DFT results

hexagonal LaAcCl6 (#174) | G0W0 with the Bethe-Salpeter equation (from r2SCAN) | computed E_g^opt (G0W0+BSE) 6.96 eV | lowest zero-momentum exciton energy E_X (G0W0/BSE) 6.96 eV | computed E_b of the optical-gap exciton 0.86 eV
orthorhombic Cs2MnP2O7 (#59) | r2SCAN+U | density 2.93 g/cc | energy relative to the most stable decomposition products 74 meV/atom [expt.: Cs2MnP2O7 (Pnma): density = 3.775 g/cm³ (calculated from X-ray cell)]
tetragonal NaInTe2 (#140) | r2SCANh | ΔH_f -0.8 eV/atom
orthorhombic BaFeON (#63) | r2SCAN+rVV10 | energy relative to the most stable decomposition products 32 meV/atom
rhombohedral Sr2CrSbO6 (#148) | r²SCAN | density 6.04 g/cc | cohesive energy 5.23 eV/atom
alpha-germanium selenide | r2SCAN+rVV10 | ΔH_f -0.2 eV/atom [expt.: formation enthalpy = -50.3 kJ/mol (298.15 K, fluorine combustion calorimetry)]
Ba4AgBiTe2 (I4/mmm) | HSE06 | computed minimum direct band gap 1.36 eV
monoclinic Na2MnTeO6 (#14) | PBE | density 4.99 g/cc | energy relative to the most stable decomposition products 99 meV/atom | cohesive energy 4.11 eV/atom
orthorhombic arsenic trioxide (As2O3) (#62) | r2SCAN+D4 | net magnetic moment μ 0.0 μB/atom
SrSnS2 (Cc) | rev-vdW-DF2 | density 4.22 g/cc | energy relative to the most stable decomposition products 4 meV/atom
rhombohedral Ba2SrV2O8 (#166) | PBE | average volume per atom 16 Å^3/atom
monoclinic Be2CoMnO4 (#7) | r2SCAN+U | net magnetic moment μ 0.0 μB/atom
orthorhombic CaIrPb (#62) | r²SCAN | modulus of elasticity in shear 26 GPa | modulus of elasticity in tension 71 GPa
tetragonal NaFe4As4 (#99), transition: Néel | PBE linear response | Curie-Weiss temperature from linear response -1647 K
Cs2Ag2ZrTe4 (C222) | PBE | net magnetic moment μ 0.0 μB/atom
L-antimony(III) oxyfluoride (#62) | HSE06 | computed minimum direct band gap 4.54 eV
Ir2SbS3 (P21) | r2SCAN+rVV10 | density 9.78 g/cc | energy relative to the most stable decomposition products 92 meV/atom | cohesive energy 5.01 eV/atom | density of states at the Fermi energy 0.41 per eV per atom
orthorhombic LiNO3·3H2O (#63) | r2SCAN+D4 | density 1.66 g/cc | energy relative to the most stable decomposition products -1 meV/atom [expt.: density = 1.55 g/cm³]
VBrCl (I41md) | r2SCAN+U | density 3.75 g/cc
cubic ZrNb3 (#225) | PBE | average volume per atom 19 Å^3/atom
MoCrP (Pnma) | r²SCAN | ΔH_f -0.4 eV/atom
rutile TiO2 (P42/mnm) | G0W0 with the Bethe-Salpeter equation (from r2SCAN) | computed E_g^opt (G0W0+BSE) 3.15 eV | lowest zero-momentum exciton energy E_X (G0W0/BSE) 3.16 eV | E_b (lowest singlet exciton, G0W0 QP levels) 0.23 eV [expt.: band gap = 3.0 eV (rutile, bulk)]
orthorhombic CuW3Se6 (#36) | r²SCAN | ΔH_f -0.4 eV/atom
cubic NaTl2YF6 (#225) | PBE | ΔH_f -2.9 eV/atom
KGdTe2 (R-3m) | r²SCAN | average volume per atom 36 Å^3/atom [expt.: volume = 35.66 Å³/atom (diffraction)]
RbMn2AsTe (I4mm) | a study of an altermagnet's splitting in HSE06 (with r2SCAN's k-mesh correction) | average altermagnetic splitting ⟨ΔE⟩ from HSE06 0.331 eV
monoclinic CsRb2YBr6 (#15) | HSE06 | computed band-gap energy 5.5 eV
tetragonal Na6Pt3H10 (#139) | HSE06 | computed minimum direct band gap 2.38 eV
Rb2CrBrCl3 (Aea2) | r2SCAN+U+rVV10 | density 3.29 g/cc | energy relative to the most stable decomposition products 2 meV/atom [expt.: Rb2CrBrCl3 (phase not stated): density = 3.26 g/cm³]
tetragonal NiSb2O4 (#135) | r2SCAN+U+rVV10 | net magnetic moment μ 0.0 μB/atom
rhombohedral magnesium tellurite (MgTeO3) (#148) | vdW-DF3-opt2 | density 4.55 g/cc | energy relative to the most stable decomposition products 31 meV/atom
alpha-barium pentafluoroaluminate | HSE06 | net magnetic moment μ 0.0 μB/atom